DFT results

YAl3In2N6 (space group #156) was studied in DFT (PBE), where its hole effective mass (harmonic mean over directions) equals 0.648 mₑ.
Sn2Ge5Si (space group P3m1) (+2.25% uniaxial strain along [0001]) was studied in GFN1-xTB (tight binding), where its average volume per atom equals 26.2 A^3/atom.
Within DFT (PBEsol), Sr2HfTiO6 (space group P4/mmm) (-2.4% biaxial strain in the (001) plane) (remark: doubtful) is found to have a strain energy Es of 20.95 meV atom⁻¹.
Within DFT (PBEsol), SiSe2 (space group P3121) is found to have a lowest optical-branch frequency at the BZ center (negative for an imaginary mode) of 32.79 1/cm.
Ga3AlN4 (space group #156) (+1% biaxial strain in the (0001) plane) was studied in WC, where its theoretical band gap equals 2.39 eV. Experiment gives Ga3AlN4 (alloy, P63mc) a band gap of 3.95 eV (film, 106 nm, 300 K, spectroscopic ellipsometry).
MoVSe4 (space group #187) (on the lattice of MoVS4) was studied in DFT (PBE), where its total magnetic moment per atom equals 0.13 Bohr magnetons per atom.
Mn6TeSe5 (space group #155) was studied in DFT (PBE), where its total magnetic moment per atom equals 0.00 Bohr magnetons per atom.
δ-tungsten mononitride (space group #187) was studied in PET-MAD-S 1.6 (machine-learned potential) (remark: without LO-TO splitting), where its highest-frequency Γ mode without LO–TO splitting equals 443 1/cm.
Within DFT (PBE), SrAl2HfO6 (space group #123) (at 3 GPa) is found to have a cell parameter a of 3.700 angstrom, a cell length c of 7.416 angstrom, a mass per unit volume of 6.805 g/cm3, a mean nearest-neighbour (NN) spacing of 1.988 angstrom, a shortest Hf nearest-neighbour distance of 2.451 angstrom and a first-shell Hf bond distance (max.) of 2.616 angstrom.
Within PBE+D3, Al3PAs2 (space group #156) (+1.5% shear strain between [11-20] and [0001]) (remark: doubtful) is found to have a conduction-band effective mass of 0.33 mₑ.
Within RPBE, InB5As6 (space group #38) is found to have a theoretical band gap of 0.00 eV.
Within DFT (PBE), Hf2ZrNb2N5 (space group #166) (+1% biaxial strain in the (0001) plane) (remark: doubtful) is found to have a strain energy Es of 3.071 meV atom⁻¹.
MgZn3Te4 (space group Cm) was studied in DFT (PBE), where its Te-site bond length averaged over the 4 nearest neighbours equals 2.715 angstrom.
MgCoO2 (space group #156) (on the lattice of MgMnO2) was studied in DFT (PBE), where its bulk modulus K equals 91 GPa.
TaVH (space group #8) (+1.5% biaxial strain in the (001) plane, other dimensions held) was studied in DFT (PBEsol), where its density of states N(E) averaged over approximately EF ± 0.2 eV equals 0.640 states/eV per atom, its mean carrier speed at the Fermi energy equals 4.364 10⁵ m/s, its strain energy Es equals 6.330 meV atom⁻¹ and its average in-plane stress (σxx + σyy)/2 (tensile > 0) equals 6.403 GPa.
MoGeSi (space group #107) (+3% biaxial strain in the (001) plane, other dimensions held) was studied in DFT (PBEsol), where its strain energy Es equals 35.15 meV atom⁻¹ and its average in-plane stress (σxx + σyy)/2 (tensile > 0) equals 12.56 GPa.